Calculated properties

ordered Zr0.5Ti0.5O2 (Pc, #7), neutral Vac_O (site 3 of 4), 24-atom cell by PBE0 => calculated largest Eg near the Fermi energy 2.816 eV, calculated electronic gap between occupied and empty levels 2.148 eV; vs experiment: undoped Zr0.5Ti0.5O2 (alloy, Pbcn): band gap 3.65 eV (diffuse reflectance at room temperature)
Zn2STe (P3m1), neutral Te vacancy (site 3 of 3), 36-atom cell by HSE06@PBE => calculated largest Eg near the Fermi energy 1.145 eV, calculated electronic gap between occupied and empty levels 1.145 eV; vs experiment: undoped ZnS0.5Te0.5 (alloy): band gap 2.36 eV
tetragonal LaVO4 (I41/amd), N substituting for O, 12.5% N by DFT-PBEsol => calculated largest Eg near the Fermi energy 1.774 eV, calculated electronic gap between occupied and empty levels 0.093 eV; vs experiment: undoped LaVO4 (monoclinic monazite, P21/c): band gap 3.5 eV (powder)
W3MoS8 (P-6m2) by DFT (LDA) => calculated largest Eg near the Fermi energy 0.832 eV, calculated electronic gap between occupied and empty levels 0.832 eV; vs experiment: Mo0.25W0.75S2 (alloy, P63/mmc): band gap 2.27 eV (1 layer, 300 K, scanning tunnelling spectroscopy)
Ba3Sr3P4O16 (C2/m, #12), N_O (site 1 of 6), 1 in 16 by HSE06@PBE => calculated largest Eg near the Fermi energy 3.946 eV, calculated electronic gap between occupied and empty levels 2.256 eV, total magnetic moment per cell 1 Bohr magnetons, largest on-site spin moment 0.263 Bohr magnetons
β-trisilicon tetranitride, C_N (site 1 of 2), 1 in 16 by HSE06@PBE => calculated largest Eg near the Fermi energy 3.142 eV, calculated electronic gap between occupied and empty levels 1.913 eV, total magnetic moment per cell 1 Bohr magnetons, largest on-site spin moment 0.226 Bohr magnetons; vs experiment: undoped Si3N4 (amorphous): band gap 5.0 eV (approximate value)
cubic perovskite RbZnF3 (Pm-3m), neutral H interstitial, 35-atom cell by PBE+D3(BJ) => calculated largest Eg near the Fermi energy 4.071 eV, calculated electronic gap between occupied and empty levels 0.000 eV
Ge7Si5 (P1, #1) by r²SCAN+rVV10 => calculated largest Eg near the Fermi energy 0.743 eV, calculated electronic gap between occupied and empty levels 0.743 eV
magnesium metagermanate ilmenite by AM05 => calculated largest Eg near the Fermi energy 3.673 eV, calculated electronic gap between occupied and empty levels 3.673 eV; vs experiment: MgGeO3 (Pbca): optical gap 5.68 eV (polycrystal, 295 K, diffuse reflectance)
ordered GaSe0.5S0.5, neutral Vac_Se in a sheet, 36-atom cell by HSE06@PBE => calculated largest Eg near the Fermi energy 1.490 eV, calculated electronic gap between occupied and empty levels 1.490 eV
NaMnO2 (P2/c), Pb substituting for Na, 1 in 8 by AM05+U (remark: doubtful: the moment doesn't fit the electron count, so bands are partly filled on this k-mesh) => calculated largest Eg near the Fermi energy 1.275 eV, calculated electronic gap between occupied and empty levels 0.000 eV
SnSSe (Imma) by DFT-PBEsol => calculated largest Eg near the Fermi energy 0.262 eV, calculated electronic gap between occupied and empty levels 0.262 eV; vs experiment: SnSSe (alloy, P-3m1): band gap 1.59 eV (nanostructure, diffuse reflectance)
Mg2Zn2S3Se (Cm, #8), Ga_Zn (site 2 of 2), under +1.6% of biaxial strain in the (10-10) plane (on the ordered crystal's own axes), 12.5% Ga by DFT-PBEsol (remark: doubtful: the moment doesn't fit the electron count, so bands are partly filled on this k-mesh) => calculated largest Eg near the Fermi energy 1.133 eV, calculated electronic gap between occupied and empty levels 0.000 eV
TlBiSeTe (R3m), neutral Bi vacancy, 28-atom cell by DFT (LDA) => calculated largest Eg near the Fermi energy 0.414 eV, calculated electronic gap between occupied and empty levels 0.000 eV
aluminum indium oxide (AlInO3) (R3c, #161), neutral Vac_Al, 40-atom cell by r²SCAN+D3(BJ)-ATM => calculated largest Eg near the Fermi energy 2.624 eV, calculated electronic gap between occupied and empty levels 0.031 eV
ordered Hg0.5Zn0.5Te (P6_3mc, #186), neutral Zn_Hg, 32-atom cell by DFT-r2SCAN => calculated largest Eg near the Fermi energy 0.476 eV, calculated electronic gap between occupied and empty levels 0.476 eV
scheelite strontium tungsten oxide (I4_1/a, #88), neutral Vac_W, 24-atom cell by DFT-HSE06 => calculated largest Eg near the Fermi energy 2.480 eV, calculated electronic gap between occupied and empty levels 2.480 eV, total magnetic moment per cell 2 Bohr magnetons, largest on-site spin moment 0.485 Bohr magnetons
W2Se3Te (P3m1), neutral Se vacancy (site 3 of 3), 24-atom cell by PBE0@PBE => calculated largest Eg near the Fermi energy 1.575 eV, calculated electronic gap between occupied and empty levels 1.575 eV
CuHFCl (R3m, #160), under -1% of biaxial strain in the (0001) plane (on the ordered crystal's own axes) by PBE0 => calculated largest Eg near the Fermi energy 3.719 eV, calculated electronic gap between occupied and empty levels 3.719 eV
chalcopyrite cadmium germanium diarsenide (I-42d, #122), B_Ge, 1 in 8 by r²SCAN+rVV10 => calculated largest Eg near the Fermi energy 0.256 eV, calculated electronic gap between occupied and empty levels 0.000 eV; vs experiment: undoped CdGeAs2 (I-42d): band gap 0.53 eV
PbF2 (Immm), O substituting for F, under +1.6% of biaxial strain in the (110) plane, 25% O by DFT (LDA) => calculated largest Eg near the Fermi energy 1.414 eV, calculated electronic gap between occupied and empty levels 0.000 eV; vs experiment: undoped PbF2 (Fm-3m): band gap 5.84 eV (298 K, reflectance)
ordered Si2.5Ge0.5N4 (Cc, #9) by DFT (LDA) => calculated largest Eg near the Fermi energy 4.227 eV, calculated electronic gap between occupied and empty levels 4.227 eV
rock-salt CaTe (Fm-3m), neutral Cu interstitial, 32-atom cell by PW91 => calculated largest Eg near the Fermi energy 1.439 eV, calculated electronic gap between occupied and empty levels 0.000 eV; vs experiment: undoped CaTe (Fm-3m): optical gap 4.1 eV
lead tin oxide (PbSnO2) (Pmm2, #25) by DFT (LDA) => calculated largest Eg near the Fermi energy 0.323 eV, calculated electronic gap between occupied and empty levels 0.323 eV
GeSi2N4 (Pm, #6), neutral Vac_N (site 7 of 8), 28-atom cell by DFT-PBE => calculated largest Eg near the Fermi energy 0.951 eV, calculated electronic gap between occupied and empty levels 0.000 eV
ordered In0.25Ga0.75N (P6_3mc, #186), Al_Ga, 1 in 12 by HSE06@PBE => calculated largest Eg near the Fermi energy 2.458 eV, calculated electronic gap between occupied and empty levels 2.458 eV; vs experiment: In0.25Ga0.75N (alloy, wurtzite, P63mc): band gap 2.71 eV (film, spectroscopic ellipsometry)
beta-Y2Si2O7 (C2/m), neutral O vacancy (site 2 of 3), 33-atom cell by DFT-PBE => calculated largest Eg near the Fermi energy 4.168 eV, calculated electronic gap between occupied and empty levels 4.168 eV
SiC (carborundum) (Imm2, #44), under -3% of biaxial strain in the (110) plane by DFT (LDA) => calculated largest Eg near the Fermi energy 0.914 eV, calculated electronic gap between occupied and empty levels 0.914 eV; vs experiment: unstrained SiC (4H, P63mc): band gap 3.3 eV (approximate)
anhydrite (CaSO4) (Cmcm), Ag substituting for Ca, 1 in 8 by DFT-HSE06 => calculated largest Eg near the Fermi energy 5.724 eV, calculated electronic gap between occupied and empty levels 1.573 eV, total magnetic moment per cell 1 Bohr magnetons, largest on-site spin moment 0.574 Bohr magnetons
Ge5Si9 (R3m) by DFT (LDA) (remark: doubtful) => calculated largest Eg near the Fermi energy 0.339 eV, calculated electronic gap between occupied and empty levels 0.339 eV
HfGe2SiO8 (Cmmm), neutral O vacancy (next to 1 Ge, 1 Hf and 1 Si), 24-atom cell by DFT-PBEsol => calculated largest Eg near the Fermi energy 2.582 eV, calculated electronic gap between occupied and empty levels 2.582 eV
zinc-blende aluminium phosphide by PBE+D3(BJ) => calculated largest Eg near the Fermi energy 1.660 eV, calculated electronic gap between occupied and empty levels 1.660 eV; vs experiment: band gap 2.5 eV (4 K, excitonic edge of the indirect gap)